Simulation summary

PET-MAD-S 1.6+D3(BJ) (machine-learned potential) predicts that Hg2AsI2 in P-1 (at 6 GPa) has a volume per atom of 28 Å3/atom.
r2SCAN-L gives MoNbGe₂ in Imm2 a volume per atom of 17 Å3/atom.
DFT-r2SCAN gives Pd₃NbMg₂ in P4/mmm a volume per atom of 16 Å3/atom.
DFT (LDA) predicts that ordered Cs₀.₅K₀.₅Br in R3̄m (at 3 GPa) has a volume per atom of 33 Å3/atom.
DFT-HSE06 gives MnAlIn in Imma (remark: not the ground state) a volume per atom of 21 Å3/atom.
DFT-HSE06 gives AgPt₃Pd in C2/c a volume per atom of 15 Å3/atom.
DFT-PBEsol gives BaSi₆N₈O in Imm2 a volume per atom of 12 Å3/atom.
DFT (LDA) predicts that CuIr₂Ru in P4/mmm has a volume per atom of 13 Å3/atom.
rMS-RPBEl gives CdRb₂F₄ in I4/mmm a volume per atom of 21 Å3/atom.
optB86b-vdW gives AlGa₃PAs₃ in Pmm2 (+1.5% biaxial strain in the (001) plane) a volume per atom of 23 Å3/atom.
BLYP predicts that Cd₂MgSSe₂ in P3m1 has a volume per atom of 23 Å3/atom.
CAM-B3LYP+SOC predicts that AgCsPo in P4/nmm (+1% biaxial strain in the (001) plane) has a volume per atom of 41 Å3/atom.
PET-MAD-S 1.6 (machine-learned potential) predicts that In₄AuPdSc₆ in I4/mmm has a volume per atom of 21 Å3/atom.
DFT-PBEsol predicts that AlZr₂ in I4/mcm (+4.5% uniaxial strain along [100]) has a volume per atom of 21 Å3/atom.
DFT-PBEsol gives GaAlRu₃W in I4/mmm a volume per atom of 14 Å3/atom.
DFT-PBEsol gives PdPtTi₂ in Cmmm a volume per atom of 15 Å3/atom.
DFT-r2SCAN gives Zn₃Cd₄S₆Se in R3m (-0.5% biaxial strain in the (0001) plane) a volume per atom of 23 Å3/atom.
DFT-HSE06 gives MnK₂Cl₄Br₂ in I4/mmm (+1.2% biaxial strain in the (001) plane) a volume per atom of 29 Å3/atom.
DFT-PBEsol gives BaLiN in P4₂/mmc a volume per atom of 20 Å3/atom.
SOGGA gives NiTe₂ in Pa3̄ a volume per atom of 21 Å3/atom. As measured, NiTe2 (P-3m1) has a volume of 22.94 Å³/atom (diffraction).
DFT-PBEsol gives VFeP in P63/mmc a volume per atom of 11 Å3/atom.
MACE-MPA-0 (machine-learned potential) predicts that CrSe in P63/mmc (remark: not the ground state) has a volume per atom of 19 Å3/atom. Experiment gives it a volume of 17.97 Å³/atom (diffraction).
MS0 gives Fe₃YLa₂Si₆ in C2/m a volume per atom of 17 Å3/atom.
WC gives β-HgS in F4̄3m a volume per atom of 26 Å3/atom. In experiments on HgS (F-43m), the volume is 25.05 Å³/atom (diffraction).
rev-vdW-DF2 predicts that Sr2PtZnN in P4/mmm has a volume per atom of 22 Å3/atom.
MACE-MPA-0+D3(BJ) (machine-learned potential) predicts that Ga₂AlInP₃As in Pm has a volume per atom of 22 Å3/atom.
HISS gives RhV in Cmmm (+3% biaxial strain in the (100) plane) a volume per atom of 14 Å3/atom. When unstrained RhV (P4/mmm) is measured, the volume is 13.58 Å³/atom (diffraction).
MACE-MPA-0 (machine-learned potential) predicts that InHf₂N in P6₃/mmc has a volume per atom of 17 Å3/atom.
MACE-MPA-0 (machine-learned potential) gives SnCdPb₂Se₄ in R3m (+1.6% uniaxial strain along [0001]) a volume per atom of 28 Å3/atom.
r2SCAN+D3(BJ) gives Mo₂Ti₂S₅Te₃ in P3m1 (+0.75% uniaxial strain along [1-100]) a volume per atom of 21 Å3/atom.
DFT-PBEsol gives Ga₃NiPt₂Zr₃ in P6̄2m a volume per atom of 17 Å3/atom.
rVV10 gives Al₃Cu₄Ti in I4/mmm a volume per atom of 14 Å3/atom.